Calculated properties

crystal  space group  system  theory  volume [Å³ per atom]  measured
SnSi3  P-4m2  -  PBE  23.9  -
beta-cristobalite silica  #227  ε_[111] = -2.4%, uniaxial  PBE  17.1  unstrained SiO2 (Fd-3m): volume = 15.04 Å³/atom (diffraction)
Ge2N2O  Imm2  -  PBE  14.3  Ge2N2O (Cmc21): volume = 13.68 Å³/atom (diffraction)
Hf3TiO8  I-42m  -  PBEsol  10.7  -
OSSn  #129  -  PET-OMAD-S (machine-learned potential)  15.4  -
SnO2  P6222  -  PET-OMat-S (machine-learned potential)  23.1  SnO2 (P42/mnm): volume = 11.92 Å³/atom (diffraction)
GaIn<sub>2</sub>Sb<sub>3</sub>  #156  (10-10) biaxial strain, ε = +4.5%  SevenNet-l3i5 (machine-learned potential)  36.2  -
ordered In<sub>0.6</sub>Ga<sub>0.4</sub>As  #119  (100) biaxial strain, ε = -1.5%  PBE  26.7  -
FNaNb<sub>4</sub>O<sub>5</sub>  #123  (001) biaxial strain, ε = -1%  optB88-vdW  12.9  -
Mg2GeSiN4  Pc  +1% uniaxial strain along [100]  PET-OMAD-S (machine-learned potential)  11.3  -
O<sub>5</sub>TaW  #38  -  PBEsol  13.5  -
Br<sub>2</sub>Cl<sub>3</sub>Cs<sub>2</sub>IPb<sub>2</sub>  #25  (001) biaxial strain, ε = -1%  PBEsol  38.7  -